{"compound": "Ni3Cu3Ga2", "space_group": "#47", "system": "(010) in-plane biaxial strain of -3%", "method": "r2SCAN meta-GGA", "atomic volume [Å³ per atom]": 11.2}
{"compound": "PtCo3Ga4", "space_group": "R3", "method": "PBEsol+SOC", "net magnetic moment μ [μ_B/atom]": 0.23}
{"compound": "Fe7Ni", "space_group": "#139", "method": "EAM (force field)", "elastic constant C44 [GPa]": 113.8, "Poisson's ratio ν_H in the Hill approximation": 0.307, "isotropic aggregate V_P [km s⁻¹]": 5.732, "transverse acoustic velocity v_T in polycrystalline form [km s⁻¹]": 3.023, "θ_D from elastic constants [K]": 443.0}
{"compound": "W2TiTa2C5", "space_group": "R3m", "method": "SevenNet-l3i5 (machine-learned potential)", "remark": "without LO-TO splitting", "highest-frequency Γ mode without LO–TO splitting [1/cm]": 676}
{"compound": "Ag5In2", "space_group": "#2", "system": "same cell size and shape as Ag5Al2", "method": "SG4", "mean density of states in a window of roughly ±0.2 eV centred on E_F [states/eV per atom]": 0.240}
{"compound": "MgB2S4", "space_group": "#87", "method": "DFT (PBEsol)", "elastic constant C13 [GPa]": 9.16, "elastic constant C33 [GPa]": 175.8, "elastic constant C44 [GPa]": 15.81, "Poisson's ratio ν_H in the Hill approximation": 0.228, "isotropic aggregate V_P [km s⁻¹]": 5.578, "transverse acoustic velocity v_T in polycrystalline form [km s⁻¹]": 3.312}
{"compound": "Sr2FeTaO6", "space_group": "#123", "method": "r2SCAN+SOC", "mean density of states in a window of roughly ±0.2 eV centred on E_F [states/eV per atom]": 0.144, "maximum spin magnetic moment on a single atom [Bohr magnetons]": 3.994, "largest single-atom μ_orb (magnitude) [Bohr magnetons]": 0.032}
{"compound": "MnAl", "space_group": "#123", "system": "↑↑ spin arrangement", "experiment": "MnAl (τ, P4/mmm): ordered moment 1.94 μB (for Mn)", "method": "DFT (PBEsol)", "mean density of states in a window of roughly ±0.4 eV centred on E_F [states/eV per atom]": 0.591, "spin polarization around the Fermi energy [%]": -39.66, "maximum spin magnetic moment on a single atom [Bohr magnetons]": 2.240}
{"compound": "V2Se3", "space_group": "#12", "system": "under uniaxial strain of +1.6% in the [010] direction, other dimensions fixed", "method": "vdW-DF-C09", "remark": "doubtful: the average over energy may be far from the value at the Fermi level itself, and can even change the other way", "mean density of states in a window of roughly ±0.2 eV centred on E_F [states/eV per atom]": 0.448}
{"compound": "C3H12InN", "space_group": "#160", "system": "under 3 GPa", "method": "r2SCAN+D3(BJ)", "remark": "doubtful", "hole eff. mass (directional harmonic avg.) [mₑ]": 1.232}
{"compound": "Cu3TeO3F3", "space_group": "#146", "method": "DFT (PBEsol)", "net magnetic moment μ [μ_B/atom]": 0.20}
{"compound": "Ta2Sn3S6Se4", "space_group": "P3m1", "system": "at 0.5 GPa", "method": "DFT (PBEsol)", "mean density of states in a window of roughly ±0.4 eV centred on E_F [states/eV per atom]": 0.276}
{"compound": "cubic KTaO3", "system": "(110) in-plane biaxial strain of +0.5%", "experiment": "unstrained KTaO3 (Pm-3m): volume 12.69 Å³/atom (298 K, diffraction)", "method": "MACE-MPA-0 (machine-learned potential)", "atomic volume [Å³ per atom]": 13.2}
{"compound": "Zr2NbCo2", "space_group": "#71", "method": "HSE06 hybrid DFT", "calculated band-gap energy [eV]": 0.00}
{"compound": "NbPdNi2Si4", "space_group": "#6", "method": "SevenNet-l3i5 (machine-learned potential)", "bulk elastic modulus [GPa]": 154}
{"compound": "Fe2CoAl2Ga2", "space_group": "#69", "system": "(001) in-plane biaxial strain of -4.5%", "method": "HSE06 hybrid DFT", "calculated band-gap energy [eV]": 0.00}